Relaxed structures from a DFT study of Zr on Zn's site in ZnS (F-43m)

They can include metastable forms and reference structures, such as a clean host or a free molecule. Learned potentials proposed many of the starting structures, and made any amorphous part.

A periodic cell (S27Zn26Zr, charge +2), relaxed in r2SCAN with forces of up to 0.11 eV/Å left:
54
Lattice="-8.0852 0 8.0852 0 8.0852 8.0852 -8.0852 8.0852 0" pbc="T T T"
Zn -2.754 2.764 0.072
Zn -5.314 5.327 0.055
Zn -5.388 2.709 2.699
Zn -2.703 5.395 2.703
Zn -2.769 0.079 2.769
Zn -0.069 2.767 2.755
Zn -8.027 5.319 2.774
Zn -5.33 8.042 2.753
S -4.042 4.044 4.043
S -6.738 6.744 4.05
S -9.426 9.435 4.056
Zn -5.314 0.081 5.311
Zn -8.022 2.756 5.339
Zn -0.059 5.327 5.314
Zn -2.753 8.038 5.332
Zn -2.698 2.71 5.386
Zn -10.764 5.41 5.406
Zn -5.383 5.394 5.382
Zn -8.085 8.09 5.409
Zn -5.407 10.771 5.406
S -6.74 4.06 6.738
S -9.43 6.742 6.741
S -4.051 6.744 6.739
S -12.113 9.434 6.74
S -6.741 9.431 6.74
S -9.427 12.124 6.741
Zn -5.328 2.768 8.013
Zn -2.771 5.326 8.025
Zn -8.085 5.417 8.084
Zn -10.762 8.092 8.084
Zn -5.41 8.091 8.084
Zn -8.086 10.768 8.084
Zr -8.074 16.082 8.098
S -9.431 4.061 9.432
S -12.119 6.743 9.432
S -6.742 6.742 9.431
S -9.428 9.431 9.428
S -4.057 9.434 9.429
S -6.74 12.124 9.427
S -14.794 9.483 9.455
S -12.132 12.118 9.45
S -9.523 14.755 9.516
Zn -5.407 5.41 10.763
Zn -8.086 8.092 10.761
Zn -10.764 10.769 10.764
S -9.431 6.744 12.119
S -6.743 9.435 12.115
S -12.126 9.453 12.131
S -14.806 12.119 12.122
S -9.45 12.114 12.139
S -12.127 14.806 12.127
S -14.735 14.758 14.735
S -9.447 9.461 14.816
S -12.118 12.116 14.807

A periodic cell (S27Zn26Zr, atomic moments summing to 1.2 μB), relaxed in r2SCAN:
54
Lattice="-8.0852 0 8.0852 0 8.0852 8.0852 -8.0852 8.0852 0" pbc="T T T"
Zn -2.73 2.734 0.003
Zn -5.364 5.364 0
Zn -5.391 2.694 2.695
Zn -8.084 5.362 2.721
Zn -5.358 8.087 2.728
S -4.041 4.035 4.044
S -6.735 6.732 4.041
S -9.433 9.429 4.039
Zn -8.081 2.734 5.355
Zn -10.781 5.399 5.39
Zn -5.388 5.394 5.389
Zn -8.087 8.089 5.387
Zn -2.729 8.087 5.356
Zn -10.779 10.779 5.391
Zn -5.393 10.785 5.392
Zn -8.084 13.45 5.366
S -6.734 4.041 6.735
S -9.432 6.733 6.738
S -4.038 6.732 6.737
S -12.131 9.429 6.738
S -6.735 9.427 6.737
S -9.432 12.124 6.738
Zr -8.085 0.008 8.086
Zn -5.357 2.733 8.083
Zn -8.085 5.392 8.085
Zn -10.783 8.089 8.083
Zn -5.386 8.089 8.086
Zn -8.085 10.783 8.085
Zn -10.804 13.45 8.086
S -9.435 4.041 9.437
S -12.13 6.733 9.435
S -6.736 6.734 9.434
S -9.433 9.427 9.435
S -4.037 9.429 9.435
S -12.125 12.128 9.443
S -6.736 12.123 9.434
S -14.719 9.54 9.536
S -9.522 14.723 9.525
Zn -8.087 2.733 10.814
Zn -10.781 5.395 10.781
Zn -5.39 5.398 10.78
Zn -8.084 8.089 10.783
Zn -10.778 10.785 10.777
Zn -10.802 16.165 10.803
S -9.433 6.733 12.132
S -6.735 9.428 12.133
S -12.127 9.45 12.128
S -14.811 12.128 12.131
S -9.445 12.128 12.127
S -12.127 14.82 12.128
Zn -13.452 16.166 13.453
S -9.537 9.542 14.719
S -14.731 14.724 14.734
S -12.129 12.128 14.812

A periodic cell (S27Zn26Zr, charge +1, atomic moments summing to 0.7 μB), relaxed in r2SCAN with forces of up to 0.23 eV/Å left:
54
Lattice="-8.0852 0 8.0852 0 8.0852 8.0852 -8.0852 8.0852 0" pbc="T T T"
Zn -2.74 2.753 0.044
Zn -5.321 5.333 0.032
Zn -2.746 0.037 2.745
Zn -5.388 2.703 2.7
Zn -0.038 2.752 2.738
Zn -5.353 8.081 2.732
Zn -8.063 5.338 2.753
S -4.041 4.046 4.043
S -6.739 6.744 4.034
S -9.431 9.428 4.045
Zn -5.341 0.037 5.34
Zn -0.022 5.338 5.329
Zn -8.047 2.748 5.351
Zn -2.698 2.704 5.386
Zn -10.77 5.402 5.401
Zn -5.389 5.403 5.381
Zn -8.085 8.09 5.395
Zn -2.731 8.08 5.355
Zn -5.4 10.772 5.402
S -6.737 4.062 6.734
S -9.432 6.742 6.737
S -4.042 6.743 6.733
S -12.121 9.428 6.736
S -6.741 9.426 6.742
S -9.431 12.124 6.736
Zn -5.343 2.757 8.04
Zn -2.764 5.333 8.053
Zn -8.086 5.413 8.085
Zn -10.774 8.09 8.085
Zn -5.397 8.09 8.083
Zn -8.086 10.778 8.085
Zr -8.078 16.116 8.091
S -9.432 4.061 9.438
S -12.128 6.744 9.439
S -6.737 6.743 9.432
S -9.428 9.425 9.43
S -4.048 9.428 9.436
S -6.738 12.122 9.435
S -14.757 9.546 9.481
S -12.135 12.114 9.453
S -9.544 14.702 9.522
Zn -10.781 5.404 10.788
Zn -5.402 5.405 10.769
Zn -8.087 8.089 10.774
Zn -10.769 10.773 10.768
S -9.431 6.744 12.137
S -6.739 9.427 12.126
S -12.125 9.451 12.129
S -14.801 12.114 12.122
S -9.451 12.113 12.136
S -12.126 14.804 12.13
S -14.711 14.7 14.733
S -9.49 9.535 14.783
S -12.119 12.113 14.805

A periodic cell (S27Zn26Zr, charge -2), relaxed in r2SCAN with forces of up to 0.21 eV/Å left:
54
Lattice="-8.0852 0 8.0852 0 8.0852 8.0852 -8.0852 8.0852 0" pbc="T T T"
S -4.042 4.058 3.999
S -6.765 6.722 4.01
S -9.431 9.435 4.026
Zn -2.677 2.743 5.358
Zn -5.422 5.4 5.352
Zn -8.089 8.08 5.379
Zn -2.55 7.879 5.524
Zn -7.505 2.045 5.827
Zn -0.676 6.213 6.072
S -6.676 4.051 6.724
S -9.432 6.696 6.709
S -12.081 9.434 6.689
S -6.741 9.433 6.71
S -9.464 12.153 6.744
S -4.128 6.666 6.771
Zn -8.085 5.342 8.04
Zn -8.093 10.806 8.041
Zn -10.768 8.081 8.057
Zn -5.439 8.069 8.06
Zn -13.485 10.734 8.075
Zn -10.856 13.415 8.142
Zn -2.917 10.912 8.163
S -9.442 3.999 9.406
S -12.133 6.737 9.399
S -6.712 6.654 9.389
S -9.408 9.421 9.392
S -4.05 9.375 9.433
S -6.736 12.123 9.4
S -14.84 9.426 9.469
S -12.123 12.012 9.484
S -9.432 14.738 9.453
Zn -10.778 5.39 10.709
Zn -8.038 8.056 10.688
Zn -5.366 10.8 10.719
Zn -13.469 8.085 10.779
Zn -16.098 10.846 10.834
Zn -13.508 13.356 10.804
Zn -8.134 13.389 10.813
Zn -10.744 16.117 10.782
Zn -10.73 10.729 10.88
S -9.402 6.704 11.932
S -6.574 9.322 11.964
S -12.052 14.715 12.069
S -12.098 9.309 12.152
S -9.314 12.005 12.166
S -14.851 12.15 12.19
Zn -13.465 10.769 13.362
Zn -10.702 13.35 13.406
Zn -13.352 16.094 13.393
S -9.906 9.894 14.544
S -12.233 12.202 14.783
S -14.692 14.9 14.794
Zr -8.488 8.441 15.777
Zn -13.539 13.523 16.138

A periodic cell (S27Zn26Zr, charge -2, atomic moments summing to 1.1 μB), relaxed in r2SCAN with forces of up to 0.15 eV/Å left:
54
Lattice="-8.0852 0 8.0852 0 8.0852 8.0852 -8.0852 8.0852 0" pbc="T T T"
Zn -2.786 2.781 0.062
S -4.046 4.02 4.009
S -6.745 6.714 4.003
S -9.411 9.412 4.019
Zn -7.977 2.747 5.3
Zn -2.665 2.695 5.355
Zn -5.414 5.38 5.359
Zn -8.072 8.074 5.375
Zn -2.419 7.784 5.643
Zn -0.652 6.135 6.045
S -6.692 4.007 6.741
S -9.418 6.696 6.726
S -12.09 9.419 6.707
S -6.726 9.419 6.719
S -4.152 6.641 6.785
S -9.477 12.094 6.752
Zn -8.085 10.791 8.04
Zn -8.072 5.355 8.083
Zn -10.773 8.068 8.078
Zn -5.417 8.065 8.074
Zn -13.451 10.712 8.115
Zn -10.834 13.417 8.132
S -9.396 3.981 9.432
S -12.142 6.722 9.411
S -6.703 6.681 9.422
S -14.797 9.402 9.446
S -9.414 9.423 9.406
S -4.037 9.39 9.43
S -6.73 12.107 9.417
S -9.475 14.76 9.437
S -12.138 12.042 9.486
Zn -10.788 5.352 10.697
Zn -8.073 8.047 10.723
Zn -8.106 13.48 10.73
Zn -13.435 8.115 10.798
Zn -10.8 10.686 10.842
Zn -5.387 10.748 10.755
Zn -16.043 10.794 10.826
Zn -13.52 13.373 10.84
Zn -10.739 16.121 10.775
S -9.394 6.637 11.898
S -6.709 9.383 12.094
S -9.416 12.131 12.071
S -12.103 14.788 12.094
S -12.043 9.279 12.205
S -14.839 12.126 12.204
Zn -13.442 10.746 13.359
Zn -10.784 13.432 13.463
Zn -13.419 16.128 13.45
S -9.732 9.882 14.513
S -12.181 12.136 14.806
S -14.675 14.813 14.791
Zr -8.413 8.302 15.802
Zn -13.49 13.478 16.146

A periodic cell (S27Zn26Zr, charge -1, atomic moments summing to 0.7 μB), relaxed in r2SCAN with forces of up to 0.24 eV/Å left:
54
Lattice="-8.0852 0 8.0852 0 8.0852 8.0852 -8.0852 8.0852 0" pbc="T T T"
Zn -2.792 2.822 0.041
S -4.052 4.026 4.011
S -6.742 6.725 4.008
S -9.416 9.409 4.001
Zn -5.327 0.026 5.329
Zn -2.669 2.693 5.334
Zn -8.041 2.798 5.28
Zn -5.406 5.385 5.362
Zn -8.081 8.084 5.376
Zn -2.425 7.834 5.574
Zn -0.673 6.097 6.046
S -6.708 4.007 6.727
S -9.417 6.711 6.723
S -12.085 9.426 6.7
S -6.733 9.425 6.71
S -9.491 12.072 6.745
S -4.119 6.671 6.762
Zn -8.085 10.787 8.035
Zn -13.427 5.378 8.084
Zn -8.073 5.368 8.076
Zn -10.766 8.073 8.072
Zn -5.416 8.08 8.053
Zn -13.447 10.732 8.085
Zn -10.89 13.36 8.095
S -9.393 3.99 9.422
S -12.099 6.712 9.425
S -6.704 6.699 9.402
S -9.409 9.425 9.399
S -4.059 9.431 9.414
S -6.75 12.139 9.403
S -14.743 9.379 9.456
S -12.17 12.034 9.493
S -9.61 14.726 9.489
Zn -10.764 5.339 10.727
Zn -8.066 8.058 10.712
Zn -13.376 8.083 10.827
Zn -2.743 8.091 10.817
Zn -10.807 10.675 10.813
Zn -16.065 10.791 10.803
Zn -5.411 10.791 10.75
Zn -13.55 13.382 10.829
Zn -8.098 13.491 10.753
S -9.375 6.653 11.924
S -6.745 9.426 12.097
S -9.456 12.143 12.059
S -12.141 14.791 12.104
S -12.013 9.291 12.23
S -14.841 12.101 12.182
Zn -13.453 10.743 13.361
Zn -10.786 13.476 13.463
S -9.589 9.755 14.691
S -14.61 14.77 14.736
S -12.165 12.136 14.776
Zr -8.285 8.06 15.937

A periodic cell (S27Zn26Zr, charge -1, atomic moments summing to 1.6 μB), relaxed in r2SCAN with forces of up to 0.19 eV/Å left:
54
Lattice="-8.0852 0 8.0852 0 8.0852 8.0852 -8.0852 8.0852 0" pbc="T T T"
Zn -5.402 5.402 0.006
Zn -2.74 2.739 0.074
Zn -8.078 5.401 2.686
Zn -10.736 8.041 2.712
Zn -5.397 8.079 2.688
S -4.037 4.03 4.048
S -6.724 6.72 4.055
S -9.42 9.425 4.059
Zn -8.008 2.738 5.345
Zn -2.748 7.995 5.337
Zn -5.387 5.383 5.404
Zn -13.46 8.041 5.434
Zn -8.072 8.082 5.394
Zn -10.774 10.777 5.397
Zn -8.043 13.463 5.422
S -9.421 6.724 6.75
S -12.112 9.425 6.75
S -9.424 12.11 6.746
S -6.708 4.033 6.761
S -4.04 6.696 6.76
S -6.72 9.422 6.751
Zn -8.075 5.384 8.095
Zn -10.777 8.082 8.098
Zn -5.371 8.083 8.095
Zn -13.461 10.756 8.134
Zn -8.072 10.785 8.097
Zn -10.747 13.463 8.128
S -12.115 6.72 9.445
S -6.724 6.73 9.445
S -9.42 9.422 9.449
S -9.409 4.033 9.461
S -14.778 9.444 9.478
S -4.027 9.402 9.468
S -12.113 12.113 9.458
S -6.72 12.11 9.45
S -9.437 14.781 9.467
Zn -10.767 5.383 10.783
Zn -8.075 8.084 10.798
Zn -16.123 10.757 10.795
Zn -10.769 10.782 10.813
Zn -5.383 10.755 10.787
Zn -13.457 13.474 10.797
S -9.41 6.696 12.128
S -12.159 9.419 12.096
S -6.702 9.402 12.141
S -14.796 12.114 12.142
S -9.409 12.158 12.105
S -12.112 14.813 12.145
Zn -13.442 10.781 13.486
Zn -10.773 13.458 13.483
S -9.798 9.774 14.455
S -12.152 12.159 14.848
S -14.792 14.782 14.819
Zr -8.39 8.389 15.869

A periodic cell (S27Zn26Zr, charge -1, atomic moments summing to 0.7 μB), relaxed in r2SCAN:
54
Lattice="-8.0852 0 8.0852 0 8.0852 8.0852 -8.0852 8.0852 0" pbc="T T T"
Zn -2.754 0.046 2.712
Zn -8.059 5.346 2.766
S -4.07 4.055 4.001
S -6.742 6.79 3.98
S -9.439 9.455 3.991
Zn -2.72 2.699 5.341
Zn -5.436 5.43 5.327
Zn -8.065 2.771 5.357
Zn -8.093 8.115 5.352
Zn -1.99 7.364 6.074
S -6.736 4.084 6.707
S -4.19 6.726 6.706
S -9.453 6.758 6.696
S -12.153 9.448 6.701
S -6.745 9.462 6.686
S -9.437 12.068 6.678
Zn -2.645 5.5 7.939
Zr -0.152 7.882 7.937
Zn -5.433 8.109 8.036
Zn -8.101 10.775 8.04
Zn -10.8 2.77 8.087
Zn -5.376 2.766 8.071
Zn -13.393 5.349 8.077
Zn -8.1 5.424 8.053
Zn -10.798 8.113 8.058
S -9.448 4.085 9.416
S -12.165 6.777 9.402
S -6.753 6.761 9.405
S -4.057 9.441 9.393
S -14.828 9.504 9.381
S -9.455 9.46 9.398
S -6.749 12.135 9.398
S -12.092 12.162 9.372
S -9.548 14.687 9.629
Zn -8.073 2.749 10.739
Zn -10.825 5.429 10.729
Zn -5.401 5.371 10.71
Zn -8.117 8.114 10.732
Zn -5.406 10.789 10.746
Zn -13.445 8.225 10.781
Zn -10.883 10.757 10.783
S -9.424 6.71 11.983
S -6.756 9.442 12.101
S -14.815 12.126 12.089
S -9.455 12.105 12.101
S -12.144 14.816 12.089
S -12.056 9.371 12.157
Zn -13.428 10.738 13.349
Zn -8.141 5.421 13.423
Zn -5.36 8.119 13.401
Zn -10.786 13.474 13.445
S -14.645 14.682 14.68
S -9.463 9.66 14.774
S -12.132 12.106 14.776

A periodic cell (S27Zn26Zr, charge -2), relaxed in r2SCAN with forces of up to 0.18 eV/Å left:
54
Lattice="-8.0852 0 8.0852 0 8.0852 8.0852 -8.0852 8.0852 0" pbc="T T T"
Zn -2.763 2.611 0.159
S -4.043 4.045 4.019
S -6.765 6.725 3.999
S -9.425 9.424 4.034
Zn -2.651 2.742 5.369
Zn -5.426 5.397 5.352
Zn -8.084 8.08 5.382
Zn -2.489 7.82 5.535
Zn -0.642 6.204 6.118
S -6.706 4.008 6.711
S -9.424 6.688 6.717
S -12.068 9.435 6.698
S -6.728 9.411 6.726
S -4.131 6.656 6.77
S -9.455 12.151 6.774
Zn -8.082 10.787 8.048
Zn -8.092 5.333 8.065
Zn -5.433 8.047 8.083
Zn -10.763 8.068 8.068
Zn -13.457 10.74 8.071
Zn -10.846 13.432 8.16
S -9.42 3.99 9.436
S -6.712 6.637 9.409
S -12.128 6.717 9.395
S -14.826 9.44 9.44
S -9.401 9.409 9.408
S -6.731 12.108 9.407
S -9.437 14.803 9.406
S -4.109 9.345 9.501
S -12.139 12.034 9.492
Zn -10.784 5.372 10.712
Zn -8.047 8.031 10.712
Zn -8.116 13.465 10.71
Zn -13.463 8.081 10.755
Zn -10.777 10.685 10.845
Zn -16.081 10.835 10.845
Zn -5.385 10.784 10.753
Zn -10.742 16.107 10.783
Zn -13.516 13.371 10.852
S -9.373 6.64 11.94
S -6.626 9.339 12.021
S -9.355 12.079 12.079
S -12.068 14.735 12.121
S -12.091 9.282 12.155
S -14.821 12.119 12.222
Zn -7.894 10.648 13.401
Zn -13.422 10.752 13.397
Zn -13.391 16.111 13.442
Zn -10.75 13.353 13.474
S -9.837 9.928 14.418
S -12.145 12.094 14.862
S -14.683 14.914 14.874
Zr -8.49 8.523 15.732
Zn -13.496 13.46 16.119

A periodic cell (S64Zn63Zr, charge +2), relaxed in r2SCAN:
128
Lattice="-10.7802 0 10.7802 0 10.7802 10.7802 -10.7802 10.7802 0" pbc="T T T"
Zn -5.387 5.389 0.005
Zn -2.774 2.775 0.07
Zn -8.001 8.003 0.063
Zn -5.408 2.708 2.706
Zn -8.075 5.377 2.705
Zn -2.705 5.41 2.706
Zn -5.374 8.077 2.706
Zn -2.779 0.067 2.78
Zn -0.068 2.776 2.776
Zn -10.718 8.003 2.779
Zn -8.006 10.717 2.774
S -4.04 4.04 4.041
S -6.738 6.738 4.042
S -9.435 9.433 4.058
S -12.127 12.125 4.059
Zn -5.39 0.006 5.39
Zn -8.075 2.708 5.373
Zn -2.705 2.708 5.407
Zn -10.776 5.389 5.393
Zn -5.39 5.39 5.39
Zn -0.004 5.389 5.388
Zn -13.473 8.087 5.408
Zn -8.075 8.077 5.406
Zn -2.705 8.077 5.374
Zn -10.781 10.782 5.425
Zn -5.39 10.777 5.391
Zn -8.086 13.474 5.407
S -6.739 4.04 6.74
S -9.439 6.737 6.737
S -4.041 6.738 6.739
S -12.129 9.429 6.742
S -6.737 9.439 6.737
S -14.823 12.12 6.737
S -9.431 12.128 6.743
S -12.12 14.823 6.738
Zn -8 0.067 8.001
Zn -10.711 2.775 8.007
Zn -0.063 8.003 8.002
Zn -2.773 10.715 8.007
Zn -5.372 2.708 8.075
Zn -13.473 5.407 8.088
Zn -8.075 5.41 8.075
Zn -2.705 5.377 8.075
Zn -16.153 8.087 8.087
Zn -10.778 8.091 8.09
Zn -5.407 8.076 8.075
Zn -13.471 10.784 8.09
Zn -8.09 10.778 8.09
Zn -10.783 13.472 8.09
Zn -5.406 13.473 8.087
Zn -8.086 16.154 8.087
S -9.433 4.058 9.435
S -12.129 6.741 9.432
S -6.736 6.736 9.441
S -14.818 9.429 9.431
S -9.434 9.432 9.435
S -4.058 9.433 9.436
S -17.501 12.125 9.434
S -12.126 12.125 9.434
S -6.742 12.128 9.432
S -14.822 14.823 9.44
S -9.431 14.817 9.431
S -12.125 17.503 9.435
Zn -8.005 2.776 10.713
Zn -2.779 8.003 10.717
Zn -10.78 5.426 10.781
Zn -5.392 5.389 10.776
Zn -13.47 8.091 10.783
Zn -8.09 8.091 10.778
Zn -16.136 10.782 10.779
Zn -10.78 10.781 10.78
Zn -5.425 10.781 10.782
Zn -13.47 13.471 10.777
Zn -8.09 13.472 10.783
Zn -10.78 16.138 10.78
Zr -10.776 21.54 10.784
S -12.126 4.058 12.128
S -14.823 6.737 12.121
S -9.43 6.74 12.13
S -17.502 9.433 12.126
S -12.126 9.432 12.127
S -6.741 9.429 12.13
S -14.818 12.128 12.13
S -9.433 12.125 12.127
S -4.059 12.125 12.128
S -17.512 14.825 12.142
S -12.129 14.817 12.13
S -6.737 14.823 12.121
S -14.832 17.506 12.142
S -9.435 17.503 12.126
S -20.169 12.177 12.172
S -12.188 20.158 12.187
Zn -8.087 5.407 13.474
Zn -10.783 8.091 13.471
Zn -5.407 8.087 13.474
Zn -13.47 10.778 13.47
Zn -8.089 10.784 13.471
Zn -16.154 13.474 13.474
Zn -10.777 13.471 13.471
Zn -13.474 16.154 13.474
S -12.12 6.737 14.824
S -14.823 9.439 14.824
S -9.43 9.429 14.819
S -17.512 12.139 14.829
S -12.129 12.128 14.819
S -6.737 12.12 14.824
S -20.199 14.826 14.829
S -14.824 14.822 14.825
S -9.44 14.823 14.823
S -17.516 17.514 14.825
S -12.141 17.506 14.833
S -14.831 20.197 14.832
Zn -10.779 10.782 16.136
Zn -8.087 8.087 16.153
Zn -13.473 13.474 16.155
Zn -16.17 16.171 16.171
S -12.125 9.433 17.503
S -14.827 12.139 17.514
S -9.433 12.125 17.502
S -17.515 14.822 17.517
S -12.141 14.824 17.515
S -20.199 17.506 17.509
S -14.824 17.514 17.517
S -17.508 20.198 17.51
S -12.168 12.172 20.174
S -14.826 14.825 20.2
S -17.508 17.506 20.201
S -20.153 20.158 20.153

A periodic cell (S64Zn63Zr, atomic moments summing to 1.3 μB), relaxed in r2SCAN:
128
Lattice="-10.7802 0 10.7802 0 10.7802 10.7802 -10.7802 10.7802 0" pbc="T T T"
Zn -5.391 5.393 0.005
Zn -5.391 2.697 2.696
Zn -8.085 5.391 2.696
Zn -2.697 5.392 2.697
Zn -5.39 8.086 2.696
S -4.043 4.041 4.044
S -6.737 6.735 4.043
S -9.431 9.43 4.043
S -12.13 12.129 4.042
Zn -5.39 0.006 5.39
Zn -8.084 2.697 5.389
Zn -2.696 2.697 5.391
Zn -10.775 5.393 5.389
Zn -5.39 5.391 5.39
Zn -0.005 5.393 5.391
Zn -13.477 8.087 5.394
Zn -8.084 8.086 5.391
Zn -2.696 8.086 5.39
Zn -10.781 10.783 5.388
Zn -5.39 10.777 5.39
Zn -8.084 13.479 5.396
S -6.736 4.041 6.737
S -9.43 6.736 6.737
S -4.043 6.735 6.738
S -12.127 9.433 6.738
S -6.736 9.43 6.737
S -14.824 12.129 6.736
S -9.433 12.126 6.738
S -12.129 14.823 6.737
Zn -10.782 2.741 8.04
Zn -5.389 2.697 8.085
Zn -13.477 5.399 8.083
Zn -8.083 5.392 8.083
Zn -2.695 5.391 8.085
Zn -16.166 8.087 8.084
Zn -10.779 8.086 8.084
Zn -5.39 8.085 8.084
Zn -13.477 10.783 8.083
Zn -8.084 10.781 8.084
Zn -10.781 13.478 8.084
Zn -5.396 13.479 8.084
Zn -8.085 16.168 8.085
S -9.43 4.043 9.431
S -12.127 6.737 9.434
S -6.736 6.736 9.431
S -14.822 9.433 9.434
S -9.432 9.431 9.433
S -4.042 9.43 9.431
S -17.519 12.129 9.431
S -12.128 12.126 9.433
S -6.737 12.126 9.434
S -14.824 14.823 9.431
S -9.433 14.821 9.434
S -12.129 17.518 9.432
Zr -10.781 0.012 10.78
Zn -13.52 2.741 10.778
Zn -8.041 2.74 10.783
Zn -10.78 5.39 10.781
Zn -5.389 5.392 10.775
Zn -13.477 8.086 10.781
Zn -8.083 8.085 10.78
Zn -16.173 10.783 10.78
Zn -10.78 10.782 10.78
Zn -5.387 10.782 10.781
Zn -13.477 13.478 10.779
Zn -8.084 13.478 10.781
Zn -10.78 16.174 10.78
Zn -13.515 18.827 10.785
S -12.13 4.043 12.131
S -14.824 6.736 12.13
S -9.433 6.737 12.127
S -17.518 9.431 12.13
S -12.128 9.431 12.129
S -6.737 9.433 12.127
S -14.822 12.126 12.127
S -9.432 12.126 12.129
S -4.041 12.129 12.131
S -17.495 14.846 12.139
S -12.127 14.821 12.127
S -6.736 14.823 12.13
S -14.844 17.497 12.138
S -9.431 17.518 12.13
S -20.103 12.239 12.237
S -12.228 20.111 12.229
Zn -10.777 2.741 13.519
Zn -8.083 5.398 13.477
Zn -10.781 8.086 13.477
Zn -5.394 8.086 13.476
Zn -18.822 10.784 13.519
Zn -13.477 10.781 13.477
Zn -8.083 10.783 13.477
Zn -16.165 13.479 13.476
Zn -10.779 13.478 13.477
Zn -13.476 16.168 13.476
Zn -10.784 18.826 13.516
Zn -13.515 21.556 13.515
S -12.129 6.736 14.825
S -14.824 9.43 14.825
S -9.433 9.433 14.823
S -17.496 12.14 14.845
S -12.127 12.126 14.823
S -6.736 12.129 14.825
S -20.202 14.846 14.846
S -14.823 14.823 14.823
S -9.431 14.823 14.825
S -17.516 17.518 14.824
S -12.138 17.497 14.844
S -14.845 20.204 14.845
Zn -8.084 8.086 16.166
Zn -10.78 10.782 16.173
Zn -13.476 13.479 16.165
Zn -16.171 16.172 16.17
S -12.129 9.43 17.519
S -14.845 12.14 17.496
S -9.43 12.129 17.519
S -17.517 14.823 17.518
S -12.139 14.846 17.495
S -20.202 17.497 17.497
S -14.824 17.518 17.517
S -17.496 20.204 17.496
Zn -13.519 10.784 18.822
Zn -21.556 18.826 18.826
Zn -18.826 21.556 18.826
S -12.238 12.24 20.103
S -20.112 20.112 20.113
S -14.846 14.846 20.202
S -17.497 17.497 20.203
Zn -18.825 18.826 21.556

A periodic cell (S64Zn63Zr, charge +1, atomic moments summing to 0.7 μB), relaxed in r2SCAN:
128
Lattice="-10.7802 0 10.7802 0 10.7802 10.7802 -10.7802 10.7802 0" pbc="T T T"
Zn -2.763 2.772 0.042
Zn -5.389 5.39 0.02
Zn -8.004 8.012 0.042
Zn -2.75 0.026 2.743
Zn -5.398 2.701 2.707
Zn -0.024 2.752 2.743
Zn -8.082 5.385 2.706
Zn -2.697 5.403 2.707
Zn -10.763 8.035 2.742
Zn -5.38 8.084 2.708
Zn -8.036 10.768 2.74
S -4.041 4.043 4.044
S -6.736 6.737 4.045
S -9.436 9.438 4.032
S -12.123 12.123 4.035
Zn -5.39 0.012 5.391
Zn -8.083 2.698 5.393
Zn -2.697 2.698 5.388
Zn -10.769 5.39 5.39
Zn -5.39 5.391 5.391
Zn -0.011 5.39 5.391
Zn -13.474 8.089 5.398
Zn -8.085 8.085 5.387
Zn -2.695 8.085 5.394
Zn -10.78 10.781 5.397
Zn -5.39 10.769 5.39
Zn -8.086 13.475 5.399
S -6.738 4.043 6.737
S -9.433 6.743 6.734
S -4.043 6.737 6.737
S -12.126 9.434 6.736
S -6.743 9.431 6.733
S -14.818 12.128 6.734
S -9.434 12.125 6.737
S -12.129 14.817 6.735
Zn -8.03 0.025 8.038
Zn -10.756 2.751 8.039
Zn -0.017 8.035 8.038
Zn -2.745 10.767 8.04
Zn -5.382 2.701 8.074
Zn -13.476 5.403 8.086
Zn -8.083 5.403 8.074
Zn -2.698 5.385 8.075
Zn -16.158 8.087 8.086
Zn -10.778 8.09 8.085
Zn -5.399 8.083 8.073
Zn -13.474 10.784 8.085
Zn -8.087 10.779 8.085
Zn -10.782 13.474 8.085
Zn -5.401 13.476 8.087
Zn -8.085 16.159 8.087
S -9.435 4.058 9.428
S -12.128 6.742 9.432
S -6.74 6.741 9.426
S -14.82 9.434 9.434
S -9.432 9.432 9.432
S -4.053 9.434 9.424
S -17.507 12.129 9.428
S -12.127 12.126 9.432
S -6.74 12.126 9.433
S -14.818 14.819 9.425
S -9.434 14.818 9.434
S -12.127 17.509 9.428
Zn -8.016 2.774 10.739
Zn -2.775 8.013 10.739
Zn -10.78 5.412 10.781
Zn -5.391 5.39 10.76
Zn -13.475 8.089 10.784
Zn -8.085 8.089 10.777
Zn -16.159 10.782 10.781
Zn -10.78 10.781 10.78
Zn -5.402 10.782 10.78
Zn -13.474 13.475 10.777
Zn -8.086 13.475 10.784
Zn -10.78 16.16 10.78
Zr -10.778 21.549 10.781
S -12.125 4.057 12.133
S -14.819 6.74 12.136
S -9.431 6.742 12.129
S -17.506 9.434 12.138
S -12.127 9.432 12.129
S -6.739 9.434 12.128
S -14.819 12.126 12.128
S -9.432 12.125 12.129
S -4.053 12.129 12.133
S -17.496 14.845 12.138
S -12.126 14.818 12.127
S -6.741 14.819 12.136
S -14.848 17.492 12.137
S -9.433 17.509 12.133
S -20.122 12.231 12.171
S -12.234 20.115 12.177
Zn -8.084 5.404 13.475
Zn -10.782 8.09 13.476
Zn -5.402 8.087 13.474
Zn -13.473 10.78 13.476
Zn -8.086 10.784 13.476
Zn -16.159 13.476 13.474
Zn -10.778 13.473 13.475
Zn -13.475 16.159 13.473
S -12.127 6.743 14.828
S -14.816 9.431 14.829
S -9.433 9.434 14.825
S -17.503 12.136 14.835
S -12.126 12.125 14.825
S -6.742 12.128 14.828
S -20.203 14.835 14.835
S -14.822 14.821 14.826
S -9.431 14.816 14.826
S -17.517 17.518 14.827
S -12.136 17.502 14.835
S -14.837 20.205 14.835
Zn -8.086 8.089 16.163
Zn -10.781 10.781 16.164
Zn -13.474 13.474 16.163
Zn -16.17 16.171 16.171
S -12.123 9.438 17.529
S -14.836 12.136 17.507
S -9.436 12.122 17.527
S -17.517 14.821 17.516
S -12.136 14.835 17.507
S -20.203 17.502 17.507
S -14.822 17.518 17.515
S -17.503 20.205 17.507
S -12.218 12.228 20.172
S -14.843 14.844 20.205
S -17.492 17.491 20.203
S -20.106 20.113 20.164
